First-principles data

| Compound | Symmetry | Case | Functional | Remark | Result | observed |
|---|---|---|---|---|---|---|
| MoRu | C2 | (100) surface, 10.5 Å film | vdW-DF-cx | - | WF 4.03 eV | - |
| Pb7Se5Te2 | C2/m | neutral Se vacancy (site 3 of 3), 42-atom cell, from the pure elements | HSE06 | doubtful: it includes the strain energy of another functional's geometry | formation enthalpy 2.45 eV | - |
| Hf2TaSe6 | C2/m | - | HSE06+D3(BJ) | - | theoretical bandgap 0.00 eV | - |
| PdV2 (1 0 0) surface | #129 | 5.9 Å film | r²SCAN | doubtful | WF 3.92 eV | - |
| ordered Ge0.2Si0.8 | #141 | substitutional aluminum impurity at the germanium site (Al_Ge), 1 in 10 | r²SCAN | - | cell length a 3.880 Å; unit-cell parameter c 27.42 Å; avg. dopant–NN distance (4 neighbors) 2.421 Å; change in average atomic volume 0.339 % | - |
| CrMoV2 (1 1 0) surface | #123 | 8.4 Å film | BEEF-vdW | - | DOS within ~0.2 eV of EF 1.057 states/eV per atom | - |
| Al8CuRu3 (0 1 0) surface | #71 | 4.2 Å film | PBEsol | - | specific surface energy 1.79 J/m^2 | - |
| AuNi8La3 | #8 | neutral lanthanum vacancy (V_La) (next to 3 Au, 1 La and 12 Ni), 36-atom cell, from the pure elements | optB88-vdW | doubtful: it includes the strain energy of another functional's geometry | formation enthalpy 1.23 eV | - |
| PtNi7Ba4P12 | #2 | - | WC | - | theoretical bandgap 0.00 eV | - |
| Rh2RuTa | #123 | neutral hydrogen at an interstitial site (H_i), 32-atom cell | PBEsol | - | DOS within ~0.4 eV of EF 0.713 states/eV per atom | - |
| Zn2AgY3 (1 0 1) surface | #123 | 10.1 Å film | HSE06 | - | DOS within ~0.2 eV of EF 0.717 states/eV per atom | - |
| InBN2 | #122 | - | MGGAC | - | theoretical bandgap 2.47 eV | - |
| La5CSe4 | I4 | neutral La interstitial, 40-atom cell, from the pure elements | PET-OMAD-S (machine-learned potential) | - | formation enthalpy 1.93 eV | - |
| Rb2N3I (1 0 0) surface | #127 | 9.3 Å film | r²SCAN | - | EA 0.95 eV | - |
| Zn3NiPt | #15 | - | HSE06 | - | theoretical bandgap 0.00 eV | - |
| W3ReSSe7 | P1 | V substituting for W (next to 2 S and 4 Se), 1 in 6 | HSE06+D3(BJ) | doubtful: the cell's symmetry or starting geometry may have kept it from a lower structure | substitutional energy -0.87 eV | - |
| AgPdF4 (1 0 0) surface | #12 | 10.7 Å film | PBEsol | - | specific surface energy 0.15 J/m^2 | - |
| Co2La | #191 | - | PBEsol+DMFT | - | maximum long-time d-shell magnetic moment in the paramagnetic phase 0.521 μB; largest instantaneous d-shell magnetic moment 1.517 μB; quasiparticle mass enhancement 1.905 | - |
| Y4AsP2Se | #10 | - | HISS | - | DOS within ~0.4 eV of EF 0.195 states/eV per atom | - |
| Ga3Y (1 1 1) surface | #221 | 9.7 Å film | r²SCAN | - | DOS within ~0.2 eV of EF 0.395 states/eV per atom | - |
| In2Zn3Ge3N8 | #35 | neutral nitrogen vacancy (V_N) (next to 3 Ge and 1 In), 32-atom cell | r²SCAN | - | average outward breathing displacement of the defect's nearest neighbours -0.049 Å; maximum host-atom displacement 0.499 Å | - |
| Mg6In2N | Fm-3m | (111) surface, 15.3 Å film | LDA | - | WF 4.16 eV | - |
| LaScSe3 | #11 | - | SCAN | doubtful: it includes the strain energy of another functional's geometry | heat of formation -2.05 eV per atom | - |
| ordered PbS0.625Se0.375 | #2 | neutral selenium antisite on the lead site (Se_Pb) (site 4 of 4), 32-atom cell, from the pure elements | OFR2 | doubtful: it includes the strain energy of another functional's geometry | formation enthalpy 2.39 eV | - |
| ordered Ga0.75Al0.25P0.75As0.25 | #25 | - | HSE06 | - | theoretical largest eigenvalue gap in the neighborhood of the Fermi level 2.074 eV; theoretical ε(lowest unoccupied) − ε(highest occupied) 2.074 eV | - |
| Tl2AgPdCl6 | #225 | neutral silver vacancy (V_Ag), 40-atom cell | r²SCAN | - | average outward breathing displacement of the defect's nearest neighbours 0.093 Å; maximum host-atom displacement 0.115 Å | - |
| La6CN2 (1 1 0) surface | #2 | 12.4 Å film | HSE06 | - | theoretical bandgap 0.00 eV | - |
| Pt2YMg | #225 | neutral yttrium antisite on the platinum site (Y_Pt), 32-atom cell | r²SCAN | - | average outward breathing displacement of the defect's nearest neighbours 0.181 Å; maximum host-atom displacement 0.189 Å | - |
| MnAsSe2S2 | #2 | - | HSE06 | - | theoretical bandgap 0.00 eV | - |
| cassiterite (SnO2) | - | - | DD-r²SCANH | - | theoretical largest eigenvalue gap in the neighborhood of the Fermi level 3.982 eV; theoretical ε(lowest unoccupied) − ε(highest occupied) 3.982 eV | band gap = 3.8 eV (rutile, powder, UV-vis-NIR diffuse reflectance) |
| BiCaO3 | #148 | - | PBEsol+D3 | - | bulk modulus K 114 GPa | - |
| Ga4In2Te3S3 | - | substitutional antimony impurity at the tellurium site (Sb_Te) (next to 1 Ga and 2 In) in a sheet, 16.7% Sb | PBEsol | doubtful | net μ_spin per cell 0.284 μB; maximum site-projected spin moment 0.033 μB | - |